Calculated properties

At the SevenNet-0 (machine-learned potential) level, the (110) surface of hafnon (hafnium orthosilicate) (slab thickness = 7.0 Å) shows a specific surface energy of 1.23 J/m².

According to hybrid DFT (HSE06), In3P2Sb(100) (Imm2) (slab thickness = 8.6 Å) has an ionisation energy of 5.37 eV.

At the DFT (PBE) level, substitutional Hg on the Ga site (Hg_Ga) (site 1 of 2) in ordered In0.5Ga0.5As (Amm2) (1 of 8 replaced) shows a substitution energy of 1.42 eV.

According to DFT (r2SCAN), SnSi4Ge5 (Cm) has a unit cell dimension a of 13.24 Å, a b lattice parameter of 3.997 Å and a cell length c of 9.792 Å.

According to r²SCAN+D3(BJ), a sheet of CuAuO4F2 (C2) (2-layer stack) has a conduction band minimum below the vacuum level of 6.14 eV.

At the vdW-DF-cx level, a neutral missing Se atom (v_Se) (next to 3 Ge and 3 Sn) in SnGe3Se2Te2 (R3m) (32-atom supercell, referenced to the pure elements) (remark: doubtful: it includes the strain energy of another functional's geometry) shows a formation energy of 2.52 eV.

Measurements on PtFe3 (Pm-3m) find a volume of 14.49 Å³/atom (diffraction). According to DFT (PBE), L12 PtFe3 (Pm-3m) has a V/N of 13.1 Å3/atom.

According to DFT-LDA, a neutral Ga vacancy in GaAlNAs (R3m) (28-atom cell, from the pure elements) (remark: doubtful: it includes the strain energy of another functional's geometry) has a formation energy of 1.35 eV.

At the DFT (PBEsol) level, diamond-cubic germanium(001) (14.4-Å-thick slab passivated with hydrogen) shows an ionisation energy of 4.58 eV.

At the WC level, a neutral C vacancy (site 1 of 3) in 6H-SiC (P63mc) (48-atom cell, Si-rich) (remark: doubtful: it includes the strain energy of another functional's geometry) shows a formation energy of 3.44 eV.

According to hybrid DFT (HSE06), substitutional Li on the Zn site (Li_Zn) in SnZn4SiO8 (I-4) (1 of 8 replaced) has a computed maximum gap around the Fermi energy of 3.232 eV, a computed occupied-unoccupied gap of 0.213 eV, a total spin magnetic moment of the cell of 1 Bohr magnetons and a largest local spin magnetic moment μ_spin of 0.310 Bohr magnetons.

According to DFT (PBE), La4BiSb (I4mm) has a lowest Γ-point phonon frequency excluding acoustic modes (imaginary reported as negative) of 50.69 cm-1.